First-principles data

We ran PET-OMat-S (machine-learned potential) on IrC$_{6}$N$_{6}$H$_{3}$ (space group P$\bar{3}$1m) and found that its volume per atom is 14.1 Å3/atom.

We ran RS-DDH on Al$_{2}$O$_{4}$Sr (space group P2$_{1}$) (-1.5% biaxial strain in the (100) plane) and found that its computed VBM–CBM gap is 7.58 eV. In the lab, unstrained Al2O4Sr (P21) shows a band gap of 6.5 eV.

We ran TASK on COSe (space group R3m) (+4.5% biaxial strain in the (10-10) plane, other dimensions held) (remark: doubtful) and found that its harmonic average of the effective mass of holes over crystal directions is 3.682 m_e.

When BaFeO$_{6}$ScSr (space group F$\bar{4}$3m) is calculated with GGA-PBEsol, the highest spin magnetic moment among all atomic sites is 2.218 μB.

We ran GGA-PBEsol on RbNiO6I (space group P312) and found that its volume per atom is 15.2 Å3/atom.

When Ba$_{3}$F$_{14}$SrZn$_{3}$ (space group P31m) is calculated with GGA-PBEsol, the volume per atom is 14.8 Å3/atom.

We ran MS1 on B$_{2}$Ba$_{2}$MnO$_{6}$ (space group C2/m) (spins alternating (110) planes) and found that its highest spin magnetic moment among all atomic sites is 4.570 μB and its total energy relative to the ferromagnetically initialized calculation is -11.39 meV per Mn atom.

When Cd$_{5}$HgO$_{6}$ (space group C2/m) (+0.8% biaxial strain in the (001) plane) is calculated with r²SCAN, the a-axis lattice constant is 5.874 Å, the unit-cell edge length b is 10.15 Å, the lattice parameter c is 5.785 Å, the ρ is 8.798 g/cm^3, the ⟨d$_{NN}$⟩ is 2.346 Å and the distance from cadmium to the closest atom in its first coordination shell is 2.313 Å.

When ClF$_{6}$Na (space group R$\bar{3}$) is calculated with HSE, the threshold energy for strong absorption (10 per micrometer) is 4.247 eV, the power reflection coefficient at 589 nm is 8.039 %, the index of refraction at 589 nm is 1.792 and the extinction coefficient κ (λ = 589 nm) is 0.000.

When Ti2Re2S7Te (space group Pm) is calculated with r²SCAN+D3(BJ), the near-Fermi-level density of states (DOS, window half-width ≈ 0.4 eV) is 0.285 states/eV per atom, the Hill-averaged shear modulus G$_{H}$ is 32.78 GPa, the Hill Young's modulus E$_{H}$ is 81.08 GPa and the ν (Hill average) is 0.236.

We ran PBEsol+DMFT on Cr$_{2}$HfN$_{2}$V (space group Amm2) and found that its maximum PM-phase persistent d-shell moment is 0.776 μB, its maximum short-time (τ = 0) d-shell moment is 2.117 μB and its quasiparticle mass enhancement factor m*/m$_{b}$ is 1.715.

We ran SevenNet-0 (machine-learned potential) on Cl$_{5}$Cs$_{2}$Rh (space group P4/mmm) and found that its Hill-averaged shear modulus G$_{H}$ is 5.56 GPa, its Hill Young's modulus E$_{H}$ is 14.37 GPa, its elastic stiffness coefficient c$_{11}$ is 16.48 GPa, its elastic stiffness coefficient c$_{12}$ is 3.11 GPa, its elastic stiffness coefficient c$_{13}$ is 7.83 GPa and its elastic stiffness coefficient c$_{33}$ is 49.99 GPa.

We ran HSE on CdCl$_{6}$K$_{2}$Sn (space group R3) and found that its volume per atom is 30.2 Å3/atom.

When C9H3Cl2NO2S (space group C2/c) is calculated with r²SCAN+D3(BJ), the computed minimum direct band gap is 2.867 eV.

We ran GFN1-xTB (tight binding) on AuNb$_{8}$ (space group I4/mmm) (-2% biaxial strain in the (001) plane) and found that its volume per atom is 17.8 Å3/atom.

We ran rev-vdW-DF2 on I$_{2}$NbO (space group C2/m) (remark: doubtful) and found that its CBM effective mass is 0.49 m_e.

When CrCo7 (space group P4/mmm) (-1.5% biaxial strain in the (001) plane) is calculated with r²SCAN, the computed VBM–CBM gap is 0.00 eV.

We ran HSE on Cu$_{2}$Sn$_{2}$Te$_{3}$ (space group P2$_{1}$/c) and found that its computed VBM–CBM gap is 0.00 eV.

We ran TPSS on BTa (space group Fm$\bar{3}$m) and found that its volume per atom is 12.0 Å3/atom. In the lab, BTa (Cmcm) shows a volume of 11.21 Å³/atom (diffraction).

We ran r²SCAN on Lu$_{2}$SnTe (space group I$\bar{4}$2d) and found that its volume per atom is 39.5 Å3/atom.

When Al$_{2}$FeNi (space group P4/mmm) is calculated with EAM (force field) (remark: without LO-TO splitting), the maximum zone-center phonon frequency (no LO-TO splitting) is 278 1/cm.

When KNbO$_{6}$Sc$_{2}$ (space group R3) is calculated with DFT-LDA, the formation enthalpy is -3.34 eV/atom.

When BeSiN2 (space group Pmn21) is calculated with r²SCAN, the ρ is 3.179 g/cm^3 and the ⟨d$_{NN}$⟩ is 1.706 Å. In experiments on BeSiN2 (wurtzite, P63mc), the density is 3.24 g/cm³ (X-ray density).

When FeW$_{4}$ (space group I4/m) (on the lattice of Cr4Fe) is calculated with PBEsol+DMFT, the computed VBM–CBM gap is 0.00 eV.

We ran optB88-vdW on S$_{4}$Se$_{4}$Sn$_{3}$Ti (space group Pm) (+3% uniaxial strain along [010]) and found that its near-Fermi-level density of states (DOS, window half-width ≈ 0.4 eV) is 0.292 states/eV per atom.

When Mn$_{2}$Ni$_{5}$Pt$_{3}$ (space group P4/mmm) is calculated with GGA-PBEsol, the volume per atom is 12.3 Å3/atom.

When Bi$_{2}$Ge$_{3}$Te$_{6}$ (space group R3m) (-0.75% uniaxial strain along [11-20]) is calculated with HSE, the near-Fermi-level density of states (DOS, window half-width ≈ 0.4 eV) is 0.182 states/eV per atom.

We ran GGA-PBEsol on AlCuPt$_{2}$ (space group P2/m) and found that its near-Fermi-level density of states (DOS, window half-width ≈ 0.2 eV) is 0.475 states/eV per atom and its mean Fermi speed is 4.866 10⁵ m/s.

When C28H16N2 (space group C2/c) is calculated with rVV10, the maximum distance from N to its first-shell neighbors is 1.348 Å.

We ran HSE on Al$_{2}$As$_{2}$Ga$_{3}$P$_{3}$ (space group R3m) (on the lattice of In3Al2P3As2) and found that its computed minimum direct band gap is 1.226 eV.

When Al$_{3}$Cr (space group I4/mmm) is calculated with HSE (remark: not the ground state), the near-Fermi-level density of states (DOS, window half-width ≈ 0.2 eV) is 0.270 states/eV per atom, the spin polarization P close to the Fermi level is -21.17 % and the highest spin magnetic moment among all atomic sites is 3.287 μB.

When C$_{2}$Hf$_{3}$N$_{3}$Ti$_{2}$ (space group R3m) is calculated with r²SCAN, the near-Fermi-level density of states (DOS, window half-width ≈ 0.2 eV) is 0.252 states/eV per atom.